DFT results

Compound & Space group & System & Functional & Remark & Result & measured \\
\hline
R8 Ge & - & neutral germanium interstitial (Ge_i), 32-site supercell & GFN1-xTB (tight binding) & - & density of states within about 0.4 eV of the Fermi energy 0.256 states/eV per atom & - \\
AuI & P42/ncm & - & HSEsol & - & theoretical direct band gap 2.410 eV & - \\
W3Te4S2 & - & sheet & GGA-PBEsol & doubtful: the cell and its end members may not have kept one structure & ΔE_mix vs. isostructural 2D WTe2 and 2D WS2 11.10 meV atom⁻¹ & - \\
wurtzite SiGe & P63mc & (11-20) surface, 11.9 Å film, hydrogen-capped & r²SCAN & - & E_vac − E_CBM 3.2 eV & - \\
HfWN2 & P-6m2 & - & DFT-LDA & - & average volume per atom 11 Å^3/atom & - \\
Sr4H4Br3Cl & I4mm & - & GGA-PBE & - & static k value 10 & - \\
GeSiO4 & P21/c & (010) face, film thickness 10.9 Å & PBE+D3 & - & valence band maximum below the vacuum level 8.3 eV & - \\
hexagonal NbSi2 & - & - & GGA-PBEsol & - & formation energy from the elements -0.7 eV/atom & formation enthalpy = -161.1 kJ/mol (powder, 298 K, direct synthesis calorimetry) \\
alpha-WB & I41/amd & (110) surface, 5.5 Å film & rev-vdW-DF2 & - & work function Φ 5.1 eV & - \\
HfZrO4 & I-4m2 & yttrium substituting for zirconium (Y_Zr), Y doping level: 20% & r2SCANh & doubtful: the cells may be in different spin or electronic states, so their differences needn't come from the stated change & theoretical widest DOS gap near the Fermi level E_F 5.089 eV & - \\
LiRh2As & Fm-3m & (110) surface, 8.3 Å film & GGA-PBEsol & - & theoretical energy gap 0.0 eV & - \\
WMoO4 & Cmmm & - & GGA-PBE & - & average volume per atom 11 Å^3/atom & - \\
Li4NiHg2Sn & R3m & cobalt substituting for nickel (Co_Ni), 1/4 substitution & WC & doubtful: it includes the strain energy of another functional's geometry & substitutional energy 0.7 eV & - \\
Ga2Al3As2Sb2P & Cm & - & HSE & doubtful: it includes the strain energy of another functional's geometry & energy of mixing ΔE_mix (reference states: Ga2Al3As2Sb3 and Ga2Al3As2P3, both in space group Cm) 23.58 meV atom⁻¹ & - \\
Mo2SSe3 & P3m1 & bromine substituting for selenium (Br_Se) (site 2 of 3), 1/12 substitution & rev-vdW-DF2 & - & substitutional energy 1.0 eV & - \\
Ti2WAl9 & P4/mmm & tantalum substituting for titanium (Ta_Ti), 1/4 substitution & GGA-PBEsol & - & a-axis length 3.972 Å; cell length c 11.68 Å; mean dopant–neighbour distance over the 12 closest atoms 2.814 Å; relative change in volume per atom 0.242 % & - \\
sapphire (Al2O3) & - & (0001) face, film thickness 6.5 Å & WC & - & valence band maximum below the vacuum level 7.2 eV & - \\
K2PdCl4 & P4/mmm & neutral vacant potassium site (Va_K), 28-atom supercell, referenced to the pure elements & WC & doubtful: it includes the strain energy of another functional's geometry & E_form 4.9 eV & - \\
CdIn2O4 & I41/amd & - & GGA-PBEsol & - & a-axis length 6.512 Å; cell length c 9.207 Å & - \\
Al3Sb2P & I-4m2 & - & GGA-PBE & - & a-axis length 4.234 Å; cell length c 17.93 Å; density 3.671 g/cm^3; average nearest-neighbor distance 2.563 Å; minimum interatomic distance 2.468 Å & - \\
Ga6PNAs3Sb & Cm & - & DFT-LDA & - & density of states within about 0.4 eV of the Fermi energy 0.090 states/eV per atom & - \\
In2AsSb & R3m & - & GGA-PBEsol & - & a-axis length 4.462 Å; cell length c 43.67 Å; density 5.641 g/cm^3; average nearest-neighbor distance 2.697 Å; minimum interatomic distance 2.631 Å & - \\
D022 VPd3 & I4/mmm & (100) surface, 5.7 Å film & GGA-PBEsol & - & density of states within about 0.2 eV of the Fermi energy 1.103 states/eV per atom; spin polarisation near the Fermi level 58.07 %; maximum site-projected spin moment 1.550 μB & - \\
L21 VCo2Al & - & (110) face, film thickness 8.0 Å & WC & - & net magnetic moment μ 0.0 μ_B/atom & - \\
In6P2As3Sb & Cm & - & GFN1-xTB (tight binding) & - & G_VRH 15.77 GPa; Hill-averaged Young's modulus 43.26 GPa; highest Γ-point phonon frequency of the simulation cell 325.8 1/cm; Poisson's ratio (Hill) 0.371; estimated Vickers hardness (empirical correlation) 2.381 GPa; polycrystalline longitudinal sound velocity 3.795 km/s & - \\
LiAlS2 & P3m1 & Pb substituting for Al, 1 in 9 & GGA-PBEsol & - & mean dopant–neighbour distance over the 4 closest atoms 2.881 Å; relative change in volume per atom 3.170 % & - \\
Sc5InN6 & P-3m1 & neutral lithium in an interstitial position (Li_i), 36-site supercell & GGA-PBEsol & - & theoretical widest DOS gap near the Fermi level E_F 0.301 eV; theoretical HOMO-LUMO energy gap ΔE_HL 0.000 eV & - \\
LaSi2NbO8 & I-4m2 & (100) face, film thickness 10.3 Å & HSE06@PBE & - & E_vac − E_CBM 3.7 eV & - \\
NaCl-type SnSe & - & (110) face, film thickness 8.4 Å & GGA-PBE & - & valence band maximum below the vacuum level 4.5 eV & SnSe (orthorhombic (GeS-type, Pnma)): ionisation energy = 4.92 eV ((100) face, XPS secondary cut-off) \\
Sc2InGaO6 & Cm & N substituting for O (next to 1 Ga), 1 in 18 & GGA-PBE & - & total magnetization of the cell 1 μB; maximum site-projected spin moment 0.582 μB & - \\
Ca2ZrRuO6 & I4/m & - & r²SCAN & - & density of states within about 0.4 eV of the Fermi energy 0.235 states/eV per atom; spin polarisation near the Fermi level -99.49 %; maximum site-projected spin moment 1.121 μB & - \\
TiNbO4 & - & (100) thin film, thickness ≈ 10 Å, indexed as {110} in the underlying tetragonal cell & GGA-PBEsol & doubtful: a missing or small moment may come from starting with too little spin, or none & density of states within about 0.2 eV of the Fermi energy 0.440 states/eV per atom & - \\